DFT results

Q: What does DFT (PBEsol) give for AsIn$_{2}$Sb in #26?
A: The volume is 31.0 Å³/atom.

Task: estimate the PET-OMat-S (machine-learned potential) result for B$_{2}$CaLaNi$_{6}$Pt$_{2}$ in #191 (-1% biaxial strain in the (0001) plane).
Answer: volume 13.5 Å³/atom

Task: estimate the SevenNet-0 (machine-learned potential) result for antimonic oxide (Sb$_{2}$O$_{5}$) in #15.
Answer: volume 12.0 Å³/atom
As measured, Sb2O5 (C2/c) has a volume of 11.37 Å³/atom (diffraction).

Q: What does HSE06 hybrid DFT give for the mercury beryllium telluride Hg$_{2}$BeTe$_{3}$ in #139?
A: The volume is 25.4 Å³/atom.

Task: estimate the HSE06 hybrid DFT result for Co$_{3}$Ge$_{3}$NiSiTi$_{2}$ in #1 (-2% uniaxial strain along [100]).
Answer: volume 13.1 Å³/atom

Task: estimate the SCC-DFTB (tight binding) result for hexagonal diamond Si in P63/mmc.
Answer: volume 20.4 Å³/atom
Measurements on Si (Fd-3m) find a volume of 20.02 Å³/atom (298 K, diffraction).

Task: estimate the r2SCAN+D3(BJ) result for C20H14N2S6 in P21/c.
Answer: volume 11.6 Å³/atom
Measurements on it find a volume of 12.11 Å³/atom (271 K, diffraction).

Q: What does r2SCAN+rVV10 give for ZrTiWTe6 in P-31m?
A: The volume is 27.9 Å³/atom.

Task: estimate the SevenNet-l3i5 (machine-learned potential) result for the Ba-Ir-Au-Cd compound Ba$_{2}$IrAuCd$_{4}$ in #38.
Answer: volume 28.3 Å³/atom

Task: estimate the SCAN result for scheelite-type calcium molybdenum oxide.
Answer: volume 12.9 Å³/atom
When it is measured, the volume is 12.99 Å³/atom (298 K, diffraction).

Q: What does HSE06 hybrid DFT give for the sodium copper vanadium sulfide NaCu$_{2}$VS$_{4}$ in #111?
A: The volume is 25.4 Å³/atom.

Q: What does DFT-LDA give for the hafnium zirconium molybdenum selenide HfZrMoSe$_{6}$ in #146 (remark: doubtful)?
A: The volume is 21.2 Å³/atom.

Q: What does OFR2 give for Ni2In-type CaH2 in P63/mmc (started as P63/mmc)?
A: The volume is 10.8 Å³/atom.
In experiments on CaH2 (Pnma), the volume is 11.98 Å³/atom (diffraction).

Q: What does PET-OMAD-S (machine-learned potential) give for the La-Zn-Pb compound La$_{5}$ZnPb$_{3}$ in #193 (-0.8% biaxial strain in the (0001) plane)?
A: The volume is 30.4 Å³/atom.

Q: What does r2SCAN meta-GGA give for the Ag-Sc-In-Al compound AgScInAl in #47 (-1.5% uniaxial strain along [010])?
A: The volume is 19.2 Å³/atom.

Q: What does DFT (PBEsol) give for the strontium yttrium gold sulfide SrYAuS$_{3}$ in #11?
A: The volume is 22.7 Å³/atom.

Task: estimate the DFT (PBEsol) result for the barium lead oxide Ba$_{3}$Pb$_{5}$O$_{8}$ in #107.
Answer: volume 19.5 Å³/atom

Q: What does SevenNet-l3i5 (machine-learned potential) give for MgSc3O in Cmcm (remark: doubtful: it relaxed to a cell whose proportions differ from the given one's by over 8%)?
A: The volume is 18.4 Å³/atom.

Task: estimate the rigid-ion Morse (force field) result for BaSiO3 in R-3m (-1.5% biaxial strain in the (0001) plane).
Answer: volume 12.0 Å³/atom

Q: What does r2SCAN meta-GGA give for Ge$_{3}$Si$_{5}$ in #25?
A: The volume is 21.0 Å³/atom.

Q: What does r2SCAN meta-GGA give for the La-Pt compound La$_{2}$Pt in #62?
A: The volume is 28.9 Å³/atom.

Q: What does DFT (PBEsol) give for ZnGaAsS in R3m (-0.8% biaxial strain in the (0001) plane)?
A: The volume is 20.8 Å³/atom.

Task: estimate the r2SCAN meta-GGA result for the strontium cadmium yttrium telluride SrCd$_{2}$YTe$_{4}$ in #10.
Answer: volume 32.2 Å³/atom

Task: estimate the rev-vdW-DF2 result for the palladium gold fluoride PdAu$_{2}$F$_{5}$ in #12.
Answer: volume 16.0 Å³/atom